- ordered Mo0.5W0.5N (P-6m2): GGA-PBEsol volume 10 Å³ per atom
- I2 Zn1 (P42/nmc), nanosheet, 2 monolayers: r2SCAN+D3(BJ) ionization potential 6.3 eV
- Ge4 Pb1 Si1 Ta2 (P-42m): GGA-PBE density of states within about 0.4 eV of the Fermi level 0.592 states/eV per atom, highest zone-centre vibration of the computed cell 340.6 cm⁻¹
- rock-salt SnSe, (001) facet, film thickness 9.0 Å: GGA-PBE ionization potential 4.2 eV [measured: SnSe (orthorhombic (GeS-type, Pnma)): ionisation energy = 4.92 eV ((100) face, XPS secondary cut-off)]
- Ge1 Pd1, (001) thin film, roughly 10 angstroms thick: GGA-PBE work function 4.5 eV
- α-CTa2, (11-20) facet, film thickness 4.6 Å: GGA-PBEsol density of states within about 0.2 eV of the Fermi level 0.763 states/eV per atom
- WTe2 (Pmn21), sheet, 3 layers: GGA-PBE density of states within about 0.2 eV of the Fermi level 0.203 states/eV per atom
- Fe3Sn (Fm-3m), Pb substituting for Sn, 1 in 8: GGA-PBEsol lattice constant a 5.930 Å, mean distance from the doped site to its 8 nearest neighbours 2.600 Å, change in volume per atom 0.742 %
- ordered Ge0.25Si0.75 (C2), Ge-site Sb, 12.5% Sb doping: GFN1-xTB (tight binding) density of states within about 0.4 eV of the Fermi level 0.228 states/eV per atom
- WMoTe4, Bi substituting for Te (next to 2 Mo and 1 W) in a sheet, 1 in 24: r2SCAN meta-GGA lattice constant a 3.559 Å, lattice constant b 6.166 Å, height between the outermost atoms 3.817 Å, mean distance from the doped site to its 3 nearest neighbours 2.865 Å, change in area per atom -0.158 %
- ordered AlP0.5As0.5 (R-3m): DFT-LDA calculated band gap 0.0 eV
- Ge1 Ni1 Pt1 Si1 (Pmn21): PET-OMat-S (machine-learned potential) shear modulus (Hill average) 52.84 GPa, Young's modulus (Hill average) 141.8 GPa
- Bi1 Se4 Ta1, nanosheet: HSEsol (remark: doubtful: the step to a band edge, which was taken from another method's bands, may not hold here) work function 5.5 eV
- B1 PbS: PET-OMat-S (machine-learned potential) longitudinal speed of sound in a polycrystal 3.385 km/s, transverse speed of sound in a polycrystal 1.896 km/s, elastic Debye temperature 209.3 K [measured: longitudinal speed of sound = 4080 m/s (cubic, 298 K), transverse speed of sound = 1900 m/s (300 K, ultrasonic pulse-echo), Debye temperature = 229 K (from elastic constants)]
- Cd1 Pb4 S1 Te4 (R3m), (11-20) facet, film thickness 4.4 Å: DFT-LDA ionization potential 5.1 eV
- Ba1 Li4 N2 (I41/amd), (110) facet, film thickness 6.8 Å: GGA-PBE surface energy 1.1 J/m²
- C3 Nb1 Si2 (P3m1): GGA-PBEsol density of states within about 0.2 eV of the Fermi level 0.496 states/eV per atom, elastic constant C11 393.1 GPa, elastic constant C12 120.7 GPa, elastic constant C13 104.5 GPa, elastic constant C33 427.6 GPa, elastic constant C44 -3.34 GPa
- ordered Hf0.5Ti0.5GeO4 (Cmmm), Ge-site vanadium, substitution level 1/4: GGA-PBE net spin moment of the cell 1 μB, largest spin moment on one atom 0.773 μB
- wurtzite ZnS (P63mc), (10-10) surface, 16.7 Å film: WC (remark: doubtful: it includes the strain energy of another functional's geometry) surface energy 0.5 J/m²
- 2H-SiC (P63mc), (10-10) facet, H-capped slab of thickness 10.6 Å: DFT-LDA surface energy relative to the bulk and H2 molecules -0.105 J/m²
- O5 Ta2 (Pmmn): HSE06@PBE calculated band gap 4.1 eV [measured: O5 Ta2 (phase not stated): band gap = 3.9 eV]
- Cu2 S2 Sr1 (I4/mmm), neutral H interstitial defect, 45-atom cell, chemical potentials of the pure elements: r2SCAN meta-GGA (remark: doubtful: it includes the strain energy of another functional's geometry) formation energy 1.8 eV
- Al16 As4 N11 P1 (I-42m): HSEsol calculated gap between filled and empty levels 0.000 eV
- ordered Hf0.5Ti0.5N (Pmmn), (010) facet, film thickness 8.8 Å: GGA-PBE mean distance to the nearest neighbour 2.121 Å, distance between the film's outermost nuclei 6.708 Å, shortest distance between two atoms 2.036 Å
- BN (P-6m2), sheet, 2 layers: HSEsol calculated smallest direct gap 5.914 eV [measured: BN (hexagonal (layered), P63/mmc): smallest direct gap = 6.42 eV (film, 300 K, photocurrent excitation spectroscopy)]
- Ga1 Li1 S2 (I-42d), (110) facet, film thickness 10.0 Å: SevenNet-0 (machine-learned potential) surface energy 0.5 J/m²
- orthorhombic MgSiN2, (010) facet, film thickness 16.2 Å: DFT-LDA calculated band gap 3.0 eV [measured: bulk MgSiN2 (wurtzite-type superstructure, orthorhombic, Pna21): band gap = 5.6 eV (powder, X-ray absorption and emission spectroscopy)]
- L10 FeNi (P4/mmm), (110) facet, film thickness 7.0 Å: PW91 net magnetic moment 1.7 μB per atom
- AgReO4 (I41/a), (001) surface, 11.6 Å film: GGA-PBEsol ionization potential 7.1 eV
- WMoSe4, Sb substituting for Se (next to 2 Mo and 1 W) in a sheet, 1 in 24: GGA-PBE calculated widest gap near the Fermi level 1.394 eV, calculated gap between filled and empty levels 0.000 eV
- Ge5 Pb1 Si3 Sn1 (P1): GFN1-xTB (tight binding) highest zone-centre vibration of the computed cell 334.1 cm⁻¹
- SiSn (Pmma), (100) surface, 16.6 Å film, hydrogen-capped: GGA-PBE calculated band gap 0.6 eV